DFT results

Crystal	Space group	System	Theory	Remark	ω$_{max}$(Γ) [cm-1]	lab value
NaInF2	R-3m	-	SevenNet-l3i5 (machine-learned potential)	without LO-TO splitting	408	-
CaGaO	P4/nmm	-	DFT-PBEsol	without LO-TO splitting	384	-
D022 Al$_{3}$Ti	I4/mmm	+1.5% equibiaxial strain in (001)	DFT-PBEsol	without LO-TO splitting	329	-
Al$_{3}$PSb$_{2}$	Imm2	-	DFT-PBEsol	without LO-TO splitting	410	-
calcite BLuO$_{3}$	R$\bar{3}$c	-	PET-OMAD-S (machine-learned potential)	without LO-TO splitting	1193	-
Nb3Sb	Pm-3n	-	PET-OMAD-S (machine-learned potential)	without LO-TO splitting	233	highest zone-centre phonon 264.6 cm⁻¹ (single crystal, 33 K, Raman scattering)
Al$_{2}$C$_{2}$Nb$_{3}$W	P3m1	-	DFT-PBEsol	without LO-TO splitting	668	-
B1 LaP	-	external pressure of 2 GPa	DFT-r2SCAN	without LO-TO splitting	166	-
α-Ti	P63/mmc	-1.2% biaxial strain in the (0001) plane	DFT-PBEsol	without LO-TO splitting	193	-
BaMg$_{4}$	I4/mmm	-	DFT-PBEsol	without LO-TO splitting	230	-
fluorite-type F$_{2}$Pb	-	-	DFT-PBEsol	without LO-TO splitting	251	highest zone-centre phonon 257 cm⁻¹ (300 K, Raman scattering)
AgCuTi$_{2}$	P4/mmm	-	DFT-r2SCAN	without LO-TO splitting	227	-
LaN$_{2}$	Fm$\bar{3}$m	-	PET-MAD-S 1.6 (machine-learned potential)	without LO-TO splitting	314	-
CNb$_{2}$Ti	P6$_{3}$/mmc	-	PET-OMat-S (machine-learned potential)	without LO-TO splitting	591	-
δ-TiH2	Fm-3m	at 3 GPa	DFT-PBEsol	without LO-TO splitting	1338	-
ordered Cd$_{0.5}$Zn$_{0.5}$S	P$\bar{4}$m2	-2.4% equibiaxial strain in (001)	PBE+D3(BJ)	without LO-TO splitting	318	-